Task: estimate the DFT (r2SCAN) result for Nb2CSe2 [P-3m1, No. 164].
Answer: density of states within about 0.2 eV of the Fermi level 0.210 states/eV per atom

Task: estimate the TASK result for KCaHgSb [P-43m, No. 215] (remark: doubtful).
Answer: hole mass (harmonic mean over directions) 0.423 m_e

Q: What does mBEEF give for HfZrV6Ge4 [Amm2] (-1.2% biaxial strain in the (001) plane) (remark: doubtful: the average over energy may be far from the value at the Fermi level itself, and can even change the other way)?
A: The density of states within about 0.4 eV of the Fermi level is 0.472 states/eV per atom.

Q: What does optB88-vdW give for a sheet of WMoS3Te (+0.8% biaxial strain in its plane)?
A: The mean electron mass is 0.43 electron masses.

Q: What does DFT (PBEsol) give for Fe3Co3Pt2 [Pmm2, No. 25]?
A: The calculated band gap is 0.0 eV.

Q: What does SevenNet-l3i5 (machine-learned potential) give for HfTi2Se6 [C2/m, No. 12] (remark: without LO-TO splitting)?
A: The top optical phonon is 251 cm⁻¹.

Q: What does DFT-LDA give for Hf4CrFe3 [P4/mmm, No. 123]?
A: The net moment is 0.1 μB per atom.

Q: What does DFT (PBEsol) give for Cd2HgS2Te [Cm]?
A: The energy of formation is -0.4 eV per atom.

Task: estimate the DFT (PBEsol) result for Cd3Al2O6 [R3m, No. 160].
Answer: elastic constant C33 305.6 GPa, elastic constant C44 12.29 GPa and Poisson's ratio (Hill average) 0.425

Task: estimate the PBEsol+SOC result for TaNb2MoCo8 [P3m1, No. 156] (at 2.5 GPa).
Answer: calculated band gap 0.0 eV

Task: estimate the DFT (PBEsol) result for In3BN2As2 [Cm, No. 8].
Answer: density of states within about 0.2 eV of the Fermi level 0.128 states/eV per atom

Q: What does PET-OMAD-S (machine-learned potential) give for SrAuPb2Ge [I4mm, No. 107]?
A: The volume is 27 Å³ per atom.

Q: What does DFT (PBEsol) give for RbK2Cu3As2 [R-3m, No. 166]?
A: The bulk modulus is 27 GPa.

Task: estimate the hybrid DFT (HSE06) result for BaLaTi2O6 [P4/mmm, No. 123] (at 20 GPa).
Answer: calculated band gap 0.0 eV

Task: estimate the DFT (PBEsol) result for In2Al3As4Sb [I-4m2, No. 119].
Answer: energy of formation -0.3 eV per atom

Q: What does DFT (PBEsol) give for Ti2Ru2CoCuAl2 [P-4m2, No. 115] (P-4m2 order with 67% unlike pairs)?
A: The volume is 13 Å³ per atom.

Q: What does hybrid DFT (HSE06) give for UWB4 [Cmmm, No. 65] (+3% biaxial strain in the (001) plane) (remark: doubtful)?
A: The volume is 11 Å³ per atom.

Task: estimate the PET-MAD-S 1.6 (machine-learned potential) result for BeTl2GeTe4 [Fmm2, No. 42].
Answer: energy of formation -0.3 eV per atom

Task: estimate the PET-OMat-S (machine-learned potential) result for Zr4RuSi4 [C2/m, No. 12].
Answer: energy of formation -0.9 eV per atom

Task: estimate the DFT (r2SCAN) result for TaCoCu2Al4 [P4/mmm, No. 123].
Answer: net moment 0.2 μB per atom

Task: estimate the PET-MAD-S 1.6 (machine-learned potential) result for Sc3IrRhGa [I4/mmm, No. 139].
Answer: volume 17 Å³ per atom

Task: estimate the WC result for KGaTe2 [Cccm, No. 66].
Answer: calculated smallest direct gap 1.139 eV

Q: What does SevenNet-0 (machine-learned potential) give for Cu2Cr3SbS8 [R-3m, No. 166]?
A: The energy of formation is -0.6 eV per atom.

Q: What does DFT (PBEsol) give for MnSb4Se7 [C2/m, No. 12] (spins up-up-down) (remark: doubtful)?
A: The energy relative to the parallel start is -10.71 meV per Mn atom.

Task: estimate the DFT-LDA result for Mg4Zn3O7 [R-3m, No. 166] (-3% biaxial strain in the (0001) plane).
Answer: hole mass (harmonic mean over directions) 1.126 m_e

Q: What does DFT (r2SCAN) give for Zr6CN4O [C2] (-1.5% biaxial strain in the (001) plane)?
A: The lattice constant a is 5.557 Å, the lattice constant b is 9.645 Å, the lattice constant c is 5.699 Å, the density is 7.255 g/cm³, the mean distance to the nearest neighbour is 2.242 Å and the shortest distance from C to its first shell of neighbours is 2.222 Å.

Q: What does DFT (PBEsol) give for Co5CuAl4 [P4/mmm, No. 123] (at 5 GPa)?
A: The volume is 11 Å³ per atom.

Q: What does DFT (PBEsol) give for HfTiMoPd [P4mm, No. 99] (+1.2% biaxial strain in the (001) plane)?
A: The volume is 17 Å³ per atom.

Task: estimate the DFT (r2SCAN) result for Ti2Pt6B [Fm-3m].
Answer: density 15.98 g/cm³, mean distance to the nearest neighbour 2.265 Å, lattice constant a 8.098 Å and mean distance from the Pt site to its first shell of neighbours 2.094 Å

Experimentally, AgInSe2 (I-42d) has a volume of 27.27 Å³/atom (diffraction).
Task: estimate the hybrid DFT (HSE06) result for AgInSe2 [R-3m, No. 166].
Answer: volume 23 Å³ per atom

Task: estimate the DFT (r2SCAN) result for CrP2 [P-6m2] (remark: doubtful: the gap is so narrow that the bands may be inverted).
Answer: mean electron mass 0.56 electron masses

Task: estimate the MACE-MPA-0 (machine-learned potential) result for SrCa4O5 [C2/m, No. 12].
Answer: shear modulus (Hill average) 71.37 GPa, Young's modulus (Hill average) 173.8 GPa, Poisson's ratio (Hill average) 0.218, longitudinal speed of sound in a polycrystal 7.333 km/s, transverse speed of sound in a polycrystal 4.406 km/s and elastic Debye temperature 590.8 K